DFT results

1T-titanium diselenide by LDA → elastic constant C13 23.79 GPa, elastic constant C33 70.36 GPa, elastic constant C44 22.99 GPa [measured: C33 = 39 GPa, C44 = 14.3 GPa (trigonal, single crystal, inelastic neutron scattering)]
hexagonal LiRbO (space group P6₃/mmc) by optB88-vdW → elastic constant C13 18.45 GPa, elastic constant C33 93.99 GPa, elastic constant C44 25.36 GPa, Poisson's ratio (Hill average) 0.224, longitudinal speed of sound in a polycrystal 4.756 km/s, transverse speed of sound in a polycrystal 2.838 km/s
MgZn2Se3 (space group P3m1) by PBE → elastic constant C13 33.99 GPa, elastic constant C33 93.07 GPa, elastic constant C44 17.83 GPa
tetragonal Ga₄P₃As (space group I4̄2m) by r2SCAN → elastic constant C13 58.58 GPa, elastic constant C33 135.6 GPa, elastic constant C44 70.19 GPa, Poisson's ratio (Hill average) 0.231, Vickers hardness (empirical estimate) 8.359 GPa, longitudinal speed of sound in a polycrystal 5.959 km/s
trigonal AlGaInP₃ (space group P3m1) by r2SCAN → elastic constant C13 41.47 GPa, elastic constant C33 166.5 GPa, elastic constant C44 40.24 GPa
InAlO3 (space group R-3c) by PW91 → elastic constant C13 82.82 GPa, elastic constant C33 293.1 GPa, elastic constant C44 91.98 GPa, Poisson's ratio (Hill average) 0.278, longitudinal speed of sound in a polycrystal 7.118 km/s, transverse speed of sound in a polycrystal 3.946 km/s
tetragonal ZrHfSi₂ (space group P4/mmm) by PBE → elastic constant C13 37.67 GPa, elastic constant C33 276.9 GPa, elastic constant C44 21.18 GPa, Poisson's ratio (Hill average) 0.327, longitudinal speed of sound in a polycrystal 5.067 km/s, transverse speed of sound in a polycrystal 2.572 km/s
rhombohedral lithium bismuthate (space group R3̄) by PBEsol → elastic constant C13 19.14 GPa, elastic constant C33 83.56 GPa, elastic constant C44 7.10 GPa, Poisson's ratio (Hill average) 0.361
Al2PAs (space group R3m) by PBE+D4 → elastic constant C13 40.66 GPa, elastic constant C33 158.8 GPa, elastic constant C44 39.54 GPa
tetragonal Pt₂Ti₂GeSi (space group P4̄m2) by LDA → elastic constant C13 151.6 GPa, elastic constant C33 245.5 GPa, elastic constant C44 93.71 GPa, Poisson's ratio (Hill average) 0.328, longitudinal speed of sound in a polycrystal 5.324 km/s, transverse speed of sound in a polycrystal 2.694 km/s
ZnSiN2 (space group P3m1) by PBEsol → elastic constant C13 90.85 GPa, elastic constant C33 401.6 GPa, elastic constant C44 73.02 GPa
rhombohedral ZnBe₃S₃Se (space group R3m) by r2SCAN → elastic constant C13 41.44 GPa, elastic constant C33 193.4 GPa, elastic constant C44 46.42 GPa, Poisson's ratio (Hill average) 0.244, longitudinal speed of sound in a polycrystal 6.790 km/s, transverse speed of sound in a polycrystal 3.950 km/s
hexagonal ZnCd (space group P6̄m2) by PBE → elastic constant C13 43.55 GPa, elastic constant C33 41.68 GPa, elastic constant C44 8.85 GPa, Poisson's ratio (Hill average) 0.400, longitudinal speed of sound in a polycrystal 2.838 km/s, transverse speed of sound in a polycrystal 1.159 km/s
trigonal Ge₅Sn₇ (space group P3m1) by PBE → elastic constant C13 18.63 GPa, elastic constant C33 99.27 GPa, elastic constant C44 21.34 GPa
rhombohedral B₂NP (space group R3m) by PBE → elastic constant C13 71.32 GPa, elastic constant C33 599.8 GPa, elastic constant C44 180.1 GPa
alpha-molybdenum diboride by PBEsol → elastic constant C13 244.0 GPa, elastic constant C33 414.3 GPa, elastic constant C44 164.5 GPa, Poisson's ratio (Hill average) 0.273, longitudinal speed of sound in a polycrystal 8.524 km/s, transverse speed of sound in a polycrystal 4.766 km/s